Calculated properties

compound, space group, case, observed, theory, result
potassium platinum carbide (K2PtC2), "P-3m1, No. 164", -, -, DFT (PBE), min. optical phonon freq. at Γ (imag. as negative) 51.97 cm-1
LiAsO2, "P3m1, No. 156", -, -, SevenNet-0+D3(BJ) (machine-learned potential), min. optical phonon freq. at Γ (imag. as negative) -189.2 cm-1
GeSiO4, "P21, No. 4", biaxially strained by -0.5% in the (001) plane, -, PET-OMat-S (machine-learned potential), min. optical phonon freq. at Γ (imag. as negative) 64.68 cm-1
Ru-Co compound Ru7Co, "Pmmm, No. 47", -, -, PET-OMat-S (machine-learned potential), min. optical phonon freq. at Γ (imag. as negative) 83.68 cm-1
rhombohedral graphite (C), R-3m, +0.75% biaxial strain in the (0001) plane, -, rev-vdW-DF2, min. optical phonon freq. at Γ (imag. as negative) 855.2 cm-1
CuPt-ordered InGaSb2, R3m, +1% uniaxial strain along [11-20], -, DFT (PBEsol), min. optical phonon freq. at Γ (imag. as negative) 33.32 cm-1
Cr-Fe-Pt-Ni compound CrFePt3Ni3, "P-4m2, No. 115", -, -, MACE-MPA-0 (machine-learned potential), min. optical phonon freq. at Γ (imag. as negative) 90.30 cm-1
AlB2N3, "Fmm2, No. 42", external pressure of 1 GPa, -, r2SCAN+rVV10, min. optical phonon freq. at Γ (imag. as negative) -61.28 cm-1
Sn2SH2, "C2/m, No. 12", -, -, DFT (LDA), min. optical phonon freq. at Γ (imag. as negative) 47.87 cm-1
copper indium gallium oxide (Cu2InGaO4), "P-3m1, No. 164", -, -, PET-OMat-S (machine-learned potential), min. optical phonon freq. at Γ (imag. as negative) 36.30 cm-1
BN, F-43m, -2.4% uniaxial strain along [110], unstrained BN (F-43m): electronic permittivity = 4.5, DFT (PBE), "min. optical phonon freq. at Γ (imag. as negative) 1021 cm-1; orientationally averaged electronic relative permittivity εr,∞ 4.601"
CdGeN2, P3m1, -, -, MACE-MPA-0 (machine-learned potential), min. optical phonon freq. at Γ (imag. as negative) 67.33 cm-1
NiAs-type ScTe, P63/mmc, +2% biaxial strain in the (0001) plane, -, DFT (PBE), min. optical phonon freq. at Γ (imag. as negative) 116.7 cm-1
Pd-Ni compound Pd5Ni3, "Cmm2, No. 35", -, -, PET-OMat-S (machine-learned potential), min. optical phonon freq. at Γ (imag. as negative) 86.70 cm-1
CoNiSi2, P4/mmm, -, -, DFT (PBE), min. optical phonon freq. at Γ (imag. as negative) 122.9 cm-1
2H-WSe2, -, external pressure of 4 GPa, -, DFT (LDA), min. optical phonon freq. at Γ (imag. as negative) 39.46 cm-1
beta-H2CdO2, -, "-1.5% strain along the [0001] axis, no transverse cell relaxation", "unstrained H2CdO2 (P-3m1): refractive index = 1.7 (at 589 nm, along c)", r2SCAN+D3(BJ)-ATM, "min. optical phonon freq. at Γ (imag. as negative) 250.8 cm-1; orientationally averaged electronic relative permittivity εr,∞ 3.263; mean long-wavelength refractive index 1.806; refractive index difference ne − no -0.157"
cesium rubidium tantalum sulfide (Cs2RbTaS8), "I-42m, No. 121", -, -, DFT (LDA), min. optical phonon freq. at Γ (imag. as negative) 20.28 cm-1
GeBi4Te7, P-3m1, -, -, rVV10, min. optical phonon freq. at Γ (imag. as negative) 10.02 cm-1
Ga3PAs2, "Cm, No. 8", -2% uniaxial strain parallel to [010], -, MACE-MPA-0 (machine-learned potential), min. optical phonon freq. at Γ (imag. as negative) 68.33 cm-1
PbFCl-type SrFBr, -, "-3% strain along the [110] axis, no transverse cell relaxation", "unstrained SrFBr (P4/nmm): refractive index = 1.711 (powder, at 589 nm, along c, grain immersion in white light)", DFT (PBE), "min. optical phonon freq. at Γ (imag. as negative) 84.96 cm-1; orientationally averaged electronic relative permittivity εr,∞ 3.214; mean long-wavelength refractive index 1.793"
Nb-Ni-Zn compound NbNi2Zn, "P4/mmm, No. 123", -, -, PET-OMat-S (machine-learned potential), min. optical phonon freq. at Γ (imag. as negative) 143.4 cm-1
Si3Ge5, "Pmm2, No. 25", "under biaxial strain of +1.5% in the (100) plane, other dimensions fixed", -, GFN1-xTB (tight binding), min. optical phonon freq. at Γ (imag. as negative) 69.84 cm-1
inverse perovskite LiBaF3, -, under +4.5% shear between [110] and [001], -, MACE-MPA-0+D3(BJ) (machine-learned potential), min. optical phonon freq. at Γ (imag. as negative) 113.8 cm-1
MgZn3Se4, Cm, -, -, DFT (PBE), min. optical phonon freq. at Γ (imag. as negative) 50.52 cm-1
InGaAsBi, "Pmm2, No. 25", -, -, DFT (PBEsol), min. optical phonon freq. at Γ (imag. as negative) 29.12 cm-1
molybdenum aluminum nitride (MoAlN2), "P3m1, No. 156", -, -, DFT (PBE), min. optical phonon freq. at Γ (imag. as negative) 165.8 cm-1
cobalt ruthenium silicide (Co2RuSi), "Fm-3m, No. 225", -, -, DFT (PBE), min. optical phonon freq. at Γ (imag. as negative) 200.8 cm-1
Cd2SeTe, "P3m1, No. 156", biaxially strained by +1.5% in the (0001) plane, -, PET-MAD-S 1.6 (machine-learned potential), min. optical phonon freq. at Γ (imag. as negative) 33.14 cm-1
GeSi7, "P-4m2, No. 115", "under biaxial strain of -3% in the (001) plane, other dimensions fixed", -, PET-MAD-S 1.6 (machine-learned potential), min. optical phonon freq. at Γ (imag. as negative) 105.2 cm-1
WSeTe, -, "nanosheet, under an in-plane biaxial strain of +2%", -, Stillinger-Weber (force field), min. optical phonon freq. at Γ (imag. as negative) 130.2 cm-1
VW3CN3, Cm, -, -, PET-OMAD-S (machine-learned potential), min. optical phonon freq. at Γ (imag. as negative) 112.5 cm-1